| compound | symmetry | system | theory | remark | result | observed |
|---|---|---|---|---|---|---|
| wurtzite GaN | P63mc | +4.5% shear strain between [1-100] and [0001] | GFN1-xTB (tight binding) | without LO-TO splitting | highest zone-center phonon frequency 461 cm-1 | unstrained GaN (P63mc): highest zone-centre phonon 692 cm⁻¹ (300 K, inelastic x-ray scattering) |
| GeSi3C3Sn | C2 | +1.5% biaxial strain in the (001) plane | DFT-PBEsol | - | longest distance from Sn to its first shell of neighbours 2.500 Å; strain normal to the (001) plane -0.953 % | - |
| Zr2PtNiSn2 | R3m | +3% uniaxial strain along [1-100], other dimensions held | DFT-r2SCAN | - | hole mass (harmonic mean over directions) 0.505 m_e | - |
| tetragonal Li₄Na₂HgPb | #123 | - | PBE+D3(BJ)+SOC | doubtful: it includes the strain energy of another functional's geometry | formation energy -0.3 eV/atom | - |
| cubic BaF2 | Fm-3m | -0.8% uniaxial strain along [111] | rSCAN | - | calculated band gap 7.2 eV | unstrained BaF2 (Fm-3m): band gap 10.6 eV |
| W3Mo5 | C2 | -2.4% biaxial strain in the (001) plane | PET-OMAD-S (machine-learned potential) | - | volume 15 Å³/atom | - |
| trigonal InGa₂P₃ | #156 | lattice fixed to that of InGa₂As₃ | PET-OMAD-S (machine-learned potential) | - | shear modulus (Hill average) 34.64 GPa; Young's modulus (Hill average) 81.62 GPa; elastic constant C11 92.25 GPa; elastic constant C12 19.43 GPa; elastic constant C13 13.26 GPa; elastic constant C33 104.1 GPa | - |
| monoclinic MgZn₃O₄ | #8 | -3% isotropic strain within the (100) plane | rigid-ion Morse (force field) | - | energy relative to the unstrained cell 12.84 meV/atom; mean in-plane stress, positive in tension -6.146 GPa | - |